DFT results

| compound | symmetry | case | lab value | method | result |
|---|---|---|---|---|---|
| Hf2W3Tc2Zn intermetallic | #123 | compare: mixture | - | DFT (LDA) | V_LDA 15.81 Å3/atom; formation energy in the local density approximation -0.185 eV per atom |
| ScNi4Be8 intermetallic | #139 | compare: mixture | - | DFT (LDA) | V_LDA 9.12 Å3/atom; formation energy in the local density approximation -0.364 eV per atom |
| beryllium aluminum oxide BeAl2O4 | #227 | compare: structure | BeAl2O4 (Pnma): volume = 8.14 Å³/atom (diffraction); BeAl2O4 (chrysoberyl, Pnma): formation enthalpy = -2298.5 kJ/mol (298 K) | DFT (LDA) | V_LDA 7.93 Å3/atom; formation energy in the local density approximation -3.287 eV per atom |
| thorium gallium silicide ThGaSi | #109 | compare: mixture | - | DFT (LDA) | V_LDA 20.39 Å3/atom; formation energy in the local density approximation -0.636 eV per atom |
| PbFCl-type ZrOS | - | compare: structure | ZrOS (P213): volume = 15.40 Å³/atom (diffraction) | DFT (LDA) | V_LDA 13.15 Å3/atom; formation energy in the local density approximation -2.811 eV per atom |
| YPt4In intermetallic | #216 | compare: mixture | - | DFT (LDA) | V_LDA 17.49 Å3/atom; formation energy in the local density approximation -0.817 eV per atom |
| Hf2MnIn intermetallic | #123 | compare: mixture | - | DFT (LDA) | V_LDA 17.63 Å3/atom; formation energy in the local density approximation -0.217 eV per atom; LDA max. site moment 0.00 Bohr magnetons |
| Fr2InCmCl6 | #225 | compare: mixture | - | DFT (LDA) | V_LDA 33.78 Å3/atom; formation energy in the local density approximation -1.957 eV per atom; LDA max. site moment 6.46 Bohr magnetons |
| niobium molybdenum nitride NbMo2N3 | #31 | compare: mixture | - | DFT (LDA) | V_LDA 9.95 Å3/atom; formation energy in the local density approximation -1.031 eV per atom |
| Al1 O4 P1 | #87 | compare: structure | Al1 O4 P1 (P3121): volume = 12.86 Å³/atom (diffraction); Al1 O4 P1 (phase not stated): formation enthalpy = -1733.8 kJ/mol, or -2.9949 eV/atom (single crystal, 298 K) | DFT (LDA) | V_LDA 12.61 Å3/atom; formation energy in the local density approximation -2.685 eV per atom |
| Cl1 O3 Sc1 Sr2 | #129 | compare: mixture | - | DFT (LDA) | V_LDA 15.78 Å3/atom; formation energy in the local density approximation -3.374 eV per atom |
| niobium molybdenum silicide Nb2MoSi2 | #127 | compare: mixture | - | DFT (LDA) | V_LDA 14.82 Å3/atom; formation energy in the local density approximation -0.600 eV per atom |
| hafnium tungsten carbide HfW4C5 | #160 | compare: mixture | - | DFT (LDA) | V_LDA 10.47 Å3/atom; formation energy in the local density approximation -0.319 eV per atom |
| HfCo2Bi intermetallic | #225 | compare: mixture | - | DFT (LDA) | V_LDA 14.94 Å3/atom; formation energy in the local density approximation -0.050 eV per atom; LDA max. site moment 0.00 Bohr magnetons |
| niobium arsenide NbAs2 | #12 | compare: mixture | volume = 18.01 Å³/atom (295 K, diffraction) | DFT (LDA) | V_LDA 17.39 Å3/atom; formation energy in the local density approximation -0.603 eV per atom |
| calcium yttrium selenide Ca2YSe | #129 | compare: mixture | - | DFT (LDA) | V_LDA 31.23 Å3/atom; formation energy in the local density approximation -0.942 eV per atom |
| Ca9 Li2 N4 Ni2 Pd5 | #25 | compare: mixture | - | DFT (LDA) | V_LDA 16.94 Å3/atom; formation energy in the local density approximation -0.749 eV per atom; LDA max. site moment 0.41 Bohr magnetons |
| tantalum nickel hydride Ta2NiH3 | #9 | compare: mixture | - | DFT (LDA) | V_LDA 8.50 Å3/atom; formation energy in the local density approximation -0.330 eV per atom |
| lithium zinc scandium sulfide LiZn2ScS4 | #156 | compare: mixture | - | DFT (LDA) | V_LDA 17.76 Å3/atom; formation energy in the local density approximation -1.336 eV per atom |
| D03 Fe3Ga | #225 | compare: structure | Fe3Ga (Pm-3m): volume = 12.45 Å³/atom (diffraction) | DFT (LDA) | V_LDA 10.94 Å3/atom; formation energy in the local density approximation -0.012 eV per atom; LDA max. site moment 2.29 Bohr magnetons |